| Formula | Space group | System | Functional | Average volume per atom [Å3/atom] | lab value |
|---|---|---|---|---|---|
| TiMoCo3Pt3 | P-4m2 | -2.25% biaxial strain in the (001) plane | PET-OMat-S (machine-learned potential) | 13.5 | - |
| triclinic C10H12Sb2O4 | P-1 | - | rVV10 | 11.6 | - |
| 1T-TiTe2 | P-3m1 | -3% biaxial strain in the (11-20) plane | HSE06+D3(BJ) | 23.3 | unstrained TiTe2 (P-3m1): volume = 26.76 Å³/atom (diffraction) |
| tetragonal Fe3Pt12Al | P4/mmm | +1.5% (001) biaxial strain | EAM (force field) | 14.3 | - |
| tetragonal Ba2SnTiO6 | P4/mmm | relaxed from P4/mmm | MACE-MPA-0 (machine-learned potential) | 13.8 | - |
| tetragonal ScPb2TaO6 | I4/m | pressure: 6 GPa | r2SCAN | 13.0 | - |
| monoclinic TiHfZrTaSe8 | Cm | pressure: 2 GPa | BEEF-vdW | 23.4 | - |
| orthorhombic Ge2N2O | Cmc21 | under uniaxial strain of +1.5% in the [100] direction | PET-MAD-S 1.6 (machine-learned potential) | 13.9 | unstrained Ge2N2O (Cmc21): volume = 13.68 Å³/atom (diffraction) |
| orthorhombic Pd5Ni4 | Immm | under uniaxial strain of +1% in the [100] direction | r2SCAN | 13.3 | - |
| Y2Pt10In3Ga | Amm2 | - | PBEsol | 16.7 | - |
| rhombohedral Zn3V2O8 (trizinc divanadate) | R-3m | -2% (0001) biaxial strain | HSE06 | 10.9 | - |
| tetragonal LaPb2TaO6 | I4/m | pressure: 6 GPa | PET-OMAD-S (machine-learned potential) | 14.7 | - |
| monoclinic Ga4B4As6BiSb | Pm | - | PET-OMAD-S (machine-learned potential) | 19.4 | - |
| Ta6W | C2/m | +1.5% biaxial strain in the (010) plane | r2SCAN | 18.0 | - |
| tetragonal Ta5Au3 | P4/mmm | - | LDA | 16.8 | - |
| monoclinic LiFeCrF6 | C2/c | - | PBE+U | 11.5 | - |